First-principles data

Within DFT (r2SCAN), HfNi3Si4 (Pm, No. 6) ((010) biaxial strain, ε = -3%) is found to have a cell volume per atom of 13.2 Å³/atom.

Within SevenNet-l3i5 (machine-learned potential), FePd (R-3m) is found to have a cell volume per atom of 14.1 Å³/atom.

MgVF6 (C2/m) was studied in hybrid DFT (HSE06), where its cell volume per atom equals 14.1 Å³/atom.

NaAg2AlF6 (Fm-3m) (at 6 GPa) was studied in hybrid DFT (HSE06), where its cell volume per atom equals 11.8 Å³/atom.

Within DFT (r2SCAN), CrPt12Zn3 (P4/mmm, No. 123) ((001) biaxial strain, ε = -1.5%) is found to have a cell volume per atom of 14.6 Å³/atom.

Ge3Si2C (P3m1, No. 156) ((10-10) biaxial strain, ε = -1%) was studied in PET-OMAD-S (machine-learned potential), where its cell volume per atom equals 17.8 Å³/atom.

Within rev-vdW-DF2, chlorine (Cmce, No. 64) (at 1.5 GPa) is found to have a cell volume per atom of 23.1 Å³/atom. In the lab, Cl (Cmce) at ambient pressure shows a volume of 29.12 Å³/atom (160 K, diffraction).

Within PBEsol+D3, carbon disulfide (P4_2/mnm, No. 136) is found to have a cell volume per atom of 24.6 Å³/atom.

Within vdW-DF3-opt1, Cd6Cu (R-3, No. 148) is found to have a cell volume per atom of 19.6 Å³/atom.

VCu (P4/mmm, No. 123) was studied in DFT (PBEsol), where its cell volume per atom equals 12.1 Å³/atom.

C12H12S4 (P2_1/c, No. 14) was studied in rVV10, where its cell volume per atom equals 10.1 Å³/atom. In experiments on it, the volume is 10.66 Å³/atom (296 K, diffraction).

LaTaO4 (Pbca) (+1.2% biaxial strain in the (001) plane) was studied in DFT (PBEsol), where its cell volume per atom equals 13.8 Å³/atom. Experiment gives unstrained LaTaO4 (Pbca) a volume of 13.66 Å³/atom (diffraction).

GaAl4P4As (R3m, No. 160) was studied in PET-MAD-S 1.6 (machine-learned potential), where its cell volume per atom equals 20.9 Å³/atom.

Within HISS, W3Au (Pm-3n, No. 223) is found to have a cell volume per atom of 15.8 Å³/atom.

Within SevenNet-0 (machine-learned potential), SrCa3V2O8 (Amm2, No. 38) is found to have a cell volume per atom of 12.8 Å³/atom.

Si4H11NO2Te (Pmn2_1, No. 31) was studied in rVV10, where its cell volume per atom equals 13.9 Å³/atom.

Within MACE-MPA-0 (machine-learned potential), Hf4Ag3AuCu16 (P-43m, No. 215) (at 3 GPa) is found to have a cell volume per atom of 13.8 Å³/atom.

Ti5Rh4Al (P4/mmm, No. 123) was studied in DFT (PBEsol), where its cell volume per atom equals 14.7 Å³/atom.

Within r2SCAN+D3(BJ), C26H12Br4FeO2S12 (C2/c) is found to have a cell volume per atom of 15.0 Å³/atom. As measured, C26H12Br4FeO2S12 (C2/c) has a volume of 15.47 Å³/atom (296 K, diffraction).

Within HSE06+D3, C16H10HgN4S4 (C2) (-2.4% biaxial strain in the (001) plane) is found to have a cell volume per atom of 12.4 Å³/atom. Measurements on unstrained C16H10HgN4S4 (C2) find a volume of 12.51 Å³/atom (105 K, diffraction).

Ca3SiO (Imma, No. 74) was studied in DFT (r2SCAN), where its cell volume per atom equals 20.9 Å³/atom. Experiment gives Ca3SiO (Pnma) a volume of 20.98 Å³/atom (diffraction).

Within r2SCAN+SOC, CaAg6Sb2 (P4/mmm, No. 123) is found to have a cell volume per atom of 21.6 Å³/atom.

HfSn3SSe7 (P3m1, No. 156) was studied in DFT (LDA), where its cell volume per atom equals 24.1 Å³/atom.

V2CO (P6_3/mmc, No. 194) was studied in hybrid DFT (HSE06), where its cell volume per atom equals 9.0 Å³/atom.

Y3Pd2In3 (P-62m) (-2.4% biaxial strain in the (0001) plane) was studied in rMS-RPBEl, where its cell volume per atom equals 23.3 Å³/atom.

BaSc2S4O12 (P-1, No. 2) was studied in DFT (r2SCAN), where its cell volume per atom equals 14.9 Å³/atom.

MgH2 (Pnma) was studied in DFT (r2SCAN), where its cell volume per atom equals 8.1 Å³/atom. In the lab, MgH2 (P42/mnm) shows a volume of 10.27 Å³/atom (diffraction).

Within DFT (PBEsol), BaScB2O6 (R-3, No. 148) (+1% uniaxial deformation along [1-100]) is found to have a cell volume per atom of 12.9 Å³/atom.

Within DFT (PBEsol), Ir2Ni (P-3m1) is found to have a cell volume per atom of 13.0 Å³/atom.

Cs2MnFeC6N6 (Fm-3m, No. 225) was studied in DFT (PBEsol), where its cell volume per atom equals 15.2 Å³/atom.

ZrPt6Cu (P4/mmm, No. 123) was studied in PET-MAD-S 1.6 (machine-learned potential), where its cell volume per atom equals 15.4 Å³/atom.

Sr2Ag2PtO2Se2 (I4/mmm, No. 139) was studied in DFT (PBEsol), where its cell volume per atom equals 18.4 Å³/atom.